Simulation summary

Crystal, Symmetry, System, experiment, Method, Remark, Result
Lu3Pd6Ag2Au, "C2/m, no. 12", -, -, vdW-DF2, -, D(E) averaged from about 0.4 eV below to about 0.4 eV above E_F 0.349 states/eV per atom
Ba2Pt3Ga, "Pmm2, no. 25", -, -, HISS, -, theoretical band gap 0.00 eV
La3YLu2Se3S3, "Cm, no. 8", -, -, PET-MAD-S 1.6 (machine-learned potential), -, cell volume per atom 24.2 Å^3/atom
GaAl3N4, "P-43m, no. 215", +1.5% biaxial strain in the (001) plane, -, DFT (PBEsol), -, wavenumber of the lowest-lying optical phonon at the Brillouin zone centre (negative if imaginary) 239.4 cm⁻¹; average lattice thermal conductivity at 300 K 108.6 W m⁻¹ K⁻¹; lattice thermal conductivity perpendicular to the c axis at 300 K 109.1 W m⁻¹ K⁻¹; lattice thermal conductivity parallel to c (300 K) 107.6 W m⁻¹ K⁻¹; mean κ_lat of the monoisotopic crystal at T = 300 K 113.4 W m⁻¹ K⁻¹
Fe4AlGe3, "Im-3m, no. 229", -, -, hybrid DFT (HSE06), doubtful: the reference from which the result counts may be unsound, mixing energy relative to FeAl and FeGe in the Pm-3m structure -100.1 meV atom⁻¹
RbLiCdO2, "P3m1, no. 156", -, -, MACE-MPA-0 (machine-learned potential), -, elastic stiffness c44 23.03 GPa; VRH Poisson's ratio 0.283; longitudinal acoustic velocity (polycrystalline average) 4.139 km s⁻¹; S-wave velocity of the polycrystalline material 2.276 km s⁻¹; θ_D from elastic constants 298.0 K
Ca4Cu3AuGa2, "Cm, no. 8", +1% biaxial strain in the (001) plane, -, PET-MAD-S 1.6 (machine-learned potential), -, wavenumber of the lowest-lying optical phonon at the Brillouin zone centre (negative if imaginary) 59.40 cm⁻¹
Co3PdGeSi3, "R3, no. 146", -, -, r2SCAN+rVV10, -, cell volume per atom 11.7 Å^3/atom
Li2ScYSe4, "P2/m, no. 10", -, -, DFT (r2SCAN), -, ε(0) 21.2
YIn2SbTe6, Pm, -, -, r2SCAN+rVV10, -, average electron effective mass 0.49 mₑ
YSc3Al4Ge4, Cm, -, -, hybrid DFT (HSE06), -, theoretical band gap 0.00 eV
TiNbSi3C5, "P3m1, no. 156", -, -, DFT (r2SCAN), -, E_f -0.13 eV atom⁻¹
NdNi4In, F-43m, -, -, PBEsol+SOC, -, D(E) averaged from about 0.2 eV below to about 0.2 eV above E_F 1.622 states/eV per atom; max. atomic spin moment m_s 2.834 μ_B; highest atom-resolved orbital moment m_L in absolute value 2.479 μ_B
CaYAgIn, "F-43m, no. 216", -, -, PET-MAD-S 1.6 (machine-learned potential), -, B_0 52 GPa
Ca2HfS4, I4/mmm, -, -, PBE0, -, cell volume per atom 24.3 Å^3/atom
K4CdAs2, R-3m, -, -, DFT-LDA, -, average electron effective mass 0.23 mₑ
NaBiTi2O6 (sodium bismuth titanate), "Imm2, no. 44", -, -, DFT (PBEsol), -, directionally averaged hole effective mass (harmonic mean) 1.366 mₑ
La2H2ClI3, "P3m1, no. 156", on the lattice of Y2H2ClI3, -, PET-OMat-S+D3(BJ) (machine-learned potential), -, wavenumber of the lowest-lying optical phonon at the Brillouin zone centre (negative if imaginary) 25.52 cm⁻¹
InAlP2, P-4m2, +2% biaxial strain in the (001) plane, "Al0.5In0.5P (alloy, F-43m): smallest direct gap = 2.69 eV (film, 5 K)", evGW0@PBEsol, -, theoretical minimum direct band gap 2.372 eV
Ba2V3O9, P21, +0.75% uniaxial strain along [001], -, PBEsol+DMFT, -, largest long-lived d-shell local moment in the paramagnetic state 0.995 μ_B; maximum short-time (τ = 0) d-shell moment 1.577 μ_B
LuIn2AuO6, P-1, -, -, hybrid DFT (HSE06), -, E_f -1.67 eV atom⁻¹
SrCl2 (strontium chloride), "P42/mnm, no. 136", -, SrCl2 (Fm-3m): band gap = 7.5 eV, DFT (PBEsol), -, theoretical band gap 5.24 eV
half-Heusler TiPtGe, "F-43m, no. 216", -1% uniaxial strain along [001], -, DFT (PBEsol), -, wavenumber of the lowest-lying optical phonon at the Brillouin zone centre (negative if imaginary) 199.5 cm⁻¹
HfZr2TiN4, "Pmm2, no. 25", -, -, MS2, -, cell volume per atom 11.2 Å^3/atom
Zn2STe, P3m1, -, -, PET-OMat-S (machine-learned potential), -, cell volume per atom 24.8 Å^3/atom
In4AlAs5, Imm2, -, -, mBEEF, -, E_f -0.39 eV atom⁻¹
Rb2HfCl2I4, "C2/m, no. 12", "+1% uniaxial strain along [100], other dimensions held", -, DFT (PBEsol), -, theoretical band gap 2.27 eV
Ti2RhZn, "Fm-3m, no. 225", -, -, hybrid DFT (HSE06), -, E_f -0.45 eV atom⁻¹
SrCO3 (strontium carbonate), "C2/m, no. 12", -, -, DFT (PBEsol), -, theoretical band gap 4.37 eV
RbSnInBr4Cl2, "C2, no. 5", -1.6% biaxial strain in the (001) plane, -, DFT (r2SCAN), -, cell volume per atom 37.0 Å^3/atom
CdSnGe2As4, "I-4, no. 82", -, -, DFT (PBEsol), doubtful: the cell and its end members may not have kept one structure, mixing energy relative to CdGeAs2 and SnGeAs2 in the I-42d structure 41.01 meV atom⁻¹
AlNbO4, Pnc2, -, -, TPSS, -, theoretical band gap 3.35 eV